C36 Co₂Nb | DFT-PBEsol | density of states within about 0.4 eV of the Fermi level 1.498 states/eV per atom
orthorhombic Ti₅CN₄ (Immm) | DFT-r2SCAN | density of states within about 0.2 eV of the Fermi level 0.375 states/eV per atom
monoclinic NiPS₃ (nickel thiophosphate) (C2/m), biaxially strained by +1% in the (001) plane, cell otherwise fixed | DFT-HSE06 | theoretical smallest direct gap 2.986 eV | largest spin moment on one atom 1.509 μB [experiment: unstrained NiPS3 (monoclinic layered honeycomb, C2/m): ordered moment 1.05 μB (for Ni, quoted from earlier experiment); unstrained NiPS3 (monoclinic, C2/m): optical gap 1.6 eV]
trigonal SnNbMoSe₆ (tin niobium molybdenum selenide) (P3m1), P = 2 GPa | rev-vdW-DF2 | theoretical band gap 0.00 eV